Simulation summary

compound	space group	case	method	remark	result	expt.
Ag1 Cl5 Mg2	No. 63	-	r²SCAN+D3(BJ)	-	electron effective mass 0.49 m_e	-
Pb1 Se2 Zn1	No. 59	-	rev-vdW-DF2	-	formation energy -0.48 eV/atom	-
B19 MoPt	-	-	HSE06 hybrid DFT	-	density of states within about 0.2 eV of the Fermi level 0.398 states/eV per atom; mean Fermi velocity 6.406 10⁵ m/s	-
Cu1 Ni5 Sb2	No. 166	ordering with R3̄m symmetry, 100% of pairs unlike	DFT (PBEsol)	-	density of states within about 0.4 eV of the Fermi level 0.603 states/eV per atom	-
Mo1 Pd4 W1	No. 123	-	r2SCAN meta-GGA	-	volume 15.0 Å³/atom	-
Ca3 O1 Si1	No. 74	uniaxial strain ε = -2% along [100]	evGW@r²SCAN	-	theoretical smallest direct gap 0.892 eV	unstrained Ca3 O1 Si1 (Imma): band gap 0.87 eV (powder, diffuse reflectance)
Au1 Cu2 In1 Sn4	No. 164	-	r2SCAN meta-GGA	-	formation energy 0.00 eV/atom	-
Cr₂AlC MAX phase	-	-	DFT (PBEsol)	-	elastic constant C33 386.1 GPa; elastic constant C44 149.9 GPa; Poisson's ratio (Hill average) 0.208; longitudinal speed of sound in a polycrystal 8.523 km/s; transverse speed of sound in a polycrystal 5.176 km/s; elastic Debye temperature 770.8 K	Poisson's ratio 0.2, longitudinal speed of sound 8000 m/s, or 8 km/s (approximate, from two later studies), transverse speed of sound 4.45 km/s (polycrystal, ultrasonic speeds of sound), Debye temperature 644 K (polycrystal, from elastic constants, ultrasonic speeds of sound)
Ca1 O6 Pb2 Ti1	No. 99	biaxially strained by +1.5% in the (001) plane, cell otherwise fixed	r2SCAN meta-GGA	-	hole mass (harmonic mean over directions) 0.812 m_e; energy relative to the unstrained cell 4.735 meV/atom; mean in-plane stress, positive in tension 3.884 GPa	-
Mo2PtNiSi2	F-43m	-	optPBE-vdW	doubtful: it includes the strain energy of another functional's geometry	formation energy 0.06 eV/atom	-
Hf1 La1 O6 Sb1	No. 149	under biaxial strain of +1% in the (112̄0) plane	r2SCAN meta-GGA	-	volume 14.5 Å³/atom	-
Ge1 Se1 Sn2 Te2	No. 156	-	DFT-LDA	-	hole mass (harmonic mean over directions) 0.289 m_e	-